We ran revTPSS on rhombohedral CoAl [R-3m] (remark: doubtful) and found that its D(E) averaged from about 0.4 eV below to about 0.4 eV above E_F is 0.394 states/eV per atom.

When tetragonal ZrNbC2 [P4/mmm] ((1+1) SL) is calculated with PBEsol, the D(E) averaged from about 0.4 eV below to about 0.4 eV above E_F is 0.307 states/eV per atom, the intraband plasma frequency ω_p (isotropic average) is 5.912 eV, the ħω_p,ab is 5.745 eV, the bare c-axis plasma frequency ω_p,c is 6.231 eV, the mean ρ_0 × λ over crystal directions is 10.17 10⁻¹⁶ Ω m² and the (ρλ)_ab is 10.62 10⁻¹⁶ Ω m².

When orthorhombic SrAl4 [Fmmm] is calculated with PBEsol, the D(E) averaged from about 0.4 eV below to about 0.4 eV above E_F is 0.297 states/eV per atom, the modulus of rigidity (Hill average) is 25.95 GPa, the VRH Young's modulus is 67.59 GPa, the isotropic Poisson ratio (VRH) is 0.302, the longitudinal sound speed in the polycrystalline material is 5.547 km s⁻¹ and the transverse wave speed c_T in a polycrystalline solid is 2.952 km s⁻¹.

We ran PBEsol on Mo and found that its D(E) averaged from about 0.4 eV below to about 0.4 eV above E_F is 0.647 states/eV per atom, its intraband plasma frequency ω_p (isotropic average) is 8.844 eV and its mean ρ_0 × λ over crystal directions is 5.858 10⁻¹⁶ Ω m². Experiment gives Mo (Im-3m) a plasma energy of 7.46 eV (by Drude fit to optical constants). Experiment gives Mo (Im-3m) a product of resistivity and mean free path of 7.7 10⁻¹⁶ Ω m² (film, 295 K, by Fuchs' model, Fuchs-Sondheimer fit of resistivity against thickness).

When cubic NbMo [Pm-3m] is calculated with LDA, the D(E) averaged from about 0.4 eV below to about 0.4 eV above E_F is 0.645 states/eV per atom, the modulus of rigidity (Hill average) is 92.08 GPa, the VRH Young's modulus is 245.4 GPa, the maximum zone-centre phonon frequency ω_max of the modelled cell is 262.0 cm⁻¹, the isotropic Poisson ratio (VRH) is 0.333 and the longitudinal sound speed in the polycrystalline material is 6.114 km s⁻¹.

When hexagonal Mg7Zn [P-6m2] is calculated with r2SCAN, the D(E) averaged from about 0.4 eV below to about 0.4 eV above E_F is 0.336 states/eV per atom and the mixing energy relative to Zn and Mg in the P63/mmc structure is 3.386 meV per atom.

When fcc Ca [Fm-3m] is calculated with PBE, the D(E) averaged from about 0.4 eV below to about 0.4 eV above E_F is 1.180 states/eV per atom, the modulus of rigidity (Hill average) is 8.26 GPa, the VRH Young's modulus is 21.39 GPa, the elastic constant C11 is 22.02 GPa, the elastic constant C12 is 15.06 GPa and the elastic constant C44 is 14.53 GPa. In the lab, it shows a shear modulus of 7.9 GPa (α (A1), 298 K), a Young's modulus of 20.6 GPa, a C11 of 22.8 GPa (single crystal), a C12 of 18 GPa and a C44 of 14 GPa (single crystal).

When cubic Li [Fm-3m] is calculated with r2SCAN, the D(E) averaged from about 0.4 eV below to about 0.4 eV above E_F is 0.440 states/eV per atom and the energy relative to bcc is -2.29 meV per atom.

When cubic Li3La [Pm-3m] is calculated with AM05, the D(E) averaged from about 0.4 eV below to about 0.4 eV above E_F is 1.363 states/eV per atom and the maximum zone-centre phonon frequency ω_max of the modelled cell is 278.3 cm⁻¹.

When rutile WO2 [P42/mnm] is calculated with PBEsol, the D(E) averaged from about 0.4 eV below to about 0.4 eV above E_F is 0.263 states/eV per atom, the modulus of rigidity (Hill average) is 156.9 GPa, the VRH Young's modulus is 403.6 GPa, the elastic constant C11 is 456.4 GPa, the elastic constant C12 is 348.2 GPa and the elastic constant C13 is 170.3 GPa.

We ran PBE on α-Ta and found that its D(E) averaged from about 0.4 eV below to about 0.4 eV above E_F is 1.317 states/eV per atom.

When Ru [Fm-3m] is calculated with PBEsol, the D(E) averaged from about 0.4 eV below to about 0.4 eV above E_F is 1.061 states/eV per atom, the modulus of rigidity (Hill average) is 205.2 GPa, the VRH Young's modulus is 513.4 GPa, the elastic constant C11 is 521.0 GPa, the elastic constant C12 is 255.3 GPa and the elastic constant C44 is 274.5 GPa. As measured, Ru (hcp, P63/mmc) has a shear modulus of 173 GPa (298 K, annealed) and a Young's modulus of 414 GPa (293 K, static).

We ran PBEsol on rhombohedral MgAg [R-3m] and found that its D(E) averaged from about 0.4 eV below to about 0.4 eV above E_F is 0.287 states/eV per atom.

When rock-salt ScS [Fm-3m] is calculated with LDA, the D(E) averaged from about 0.4 eV below to about 0.4 eV above E_F is 0.492 states/eV per atom, the modulus of rigidity (Hill average) is 62.85 GPa, the VRH Young's modulus is 160.5 GPa, the elastic constant C11 is 291.4 GPa, the elastic constant C12 is 33.90 GPa and the elastic constant C44 is 37.14 GPa.

When tetragonal RuRhAl2 [P4/mmm] ((1+1) SL) is calculated with r2SCAN (remark: doubtful), the D(E) averaged from about 0.4 eV below to about 0.4 eV above E_F is 0.374 states/eV per atom.

We ran SCAN on tetragonal LaSnPb2 [P4/mmm] (remark: doubtful) and found that its D(E) averaged from about 0.4 eV below to about 0.4 eV above E_F is 0.523 states/eV per atom.

When cubic VW3 [Fm-3m] is calculated with PBEsol, the D(E) averaged from about 0.4 eV below to about 0.4 eV above E_F is 0.450 states/eV per atom, the modulus of rigidity (Hill average) is 128.1 GPa, the VRH Young's modulus is 335.9 GPa, the maximum zone-centre phonon frequency ω_max of the modelled cell is 286.8 cm⁻¹, the mixing energy relative to V and W in the Im-3m structure is -87.56 meV per atom and the isotropic Poisson ratio (VRH) is 0.311.

When ScRh3 [Pm-3m] is calculated with WC, the D(E) averaged from about 0.4 eV below to about 0.4 eV above E_F is 0.914 states/eV per atom.

We ran PBEsol on tetragonal SnSi2 [I41/amd] and found that its D(E) averaged from about 0.4 eV below to about 0.4 eV above E_F is 0.323 states/eV per atom and its maximum zone-centre phonon frequency ω_max of the modelled cell is 351.7 cm⁻¹.

When hexagonal LuCo3B2 [P6/mmm] is calculated with WC, the D(E) averaged from about 0.4 eV below to about 0.4 eV above E_F is 0.640 states/eV per atom.

When β-W-type Nb3In is calculated with MS2, the D(E) averaged from about 0.4 eV below to about 0.4 eV above E_F is 1.282 states/eV per atom.

When cubic BaCd3O4 [Pm-3m] is calculated with LDA (remark: doubtful), the D(E) averaged from about 0.4 eV below to about 0.4 eV above E_F is 0.120 states/eV per atom.

When cubic CuAg3Br4 [Pm-3m] is calculated with PBEsol, the D(E) averaged from about 0.4 eV below to about 0.4 eV above E_F is 0.156 states/eV per atom, the modulus of rigidity (Hill average) is 11.27 GPa, the VRH Young's modulus is 31.66 GPa, the maximum zone-centre phonon frequency ω_max of the modelled cell is 148.0 cm⁻¹, the isotropic Poisson ratio (VRH) is 0.405 and the longitudinal sound speed in the polycrystalline material is 3.238 km s⁻¹.

We ran LDA on HfScCo4Si4 [Cmmm] and found that its D(E) averaged from about 0.4 eV below to about 0.4 eV above E_F is 0.528 states/eV per atom and its excess enthalpy over a mechanical mixture of I4/mmm ScCo2Si2 and I4/mmm HfCo2Si2 is -0.273 meV per atom.

We ran PBE on trigonal TaNbC [P3m1] ((1+1) SL) and found that its D(E) averaged from about 0.4 eV below to about 0.4 eV above E_F is 0.381 states/eV per atom.

We ran r2SCAN on ZrTiC2 [P4/mmm] (1 + 1 superlattice) and found that its D(E) averaged from about 0.4 eV below to about 0.4 eV above E_F is 0.146 states/eV per atom, its intraband plasma frequency ω_p (isotropic average) is 3.329 eV, its ħω_p,ab is 3.280 eV, its bare c-axis plasma frequency ω_p,c is 3.425 eV, its mean ρ_0 × λ over crystal directions is 28.36 10⁻¹⁶ Ω m² and its (ρλ)_ab is 29.67 10⁻¹⁶ Ω m².

When rock-salt LaTe is calculated with optB88-vdW, the D(E) averaged from about 0.4 eV below to about 0.4 eV above E_F is 0.570 states/eV per atom.

We ran PBEsol on cubic HfTa3C4 [Pm-3m] and found that its D(E) averaged from about 0.4 eV below to about 0.4 eV above E_F is 0.284 states/eV per atom and its maximum zone-centre phonon frequency ω_max of the modelled cell is 665.1 cm⁻¹.

When orthorhombic Mg2Cd [Cmcm] is calculated with LAK, the D(E) averaged from about 0.4 eV below to about 0.4 eV above E_F is 0.252 states/eV per atom.

When tetragonal YTiN2 [P4/mmm] is calculated with PBE, the D(E) averaged from about 0.4 eV below to about 0.4 eV above E_F is 0.348 states/eV per atom.

When tetragonal HfScN2 [P4/nmm] ((2+2) SL) is calculated with revPBE, the D(E) averaged from about 0.4 eV below to about 0.4 eV above E_F is 0.217 states/eV per atom.

When TaVAl6 [Cmmm] is calculated with PBEsol, the D(E) averaged from about 0.4 eV below to about 0.4 eV above E_F is 0.243 states/eV per atom and the excess enthalpy over a mechanical mixture of I4/mmm VAl3 and I4/mmm TaAl3 is 8.785 meV per atom.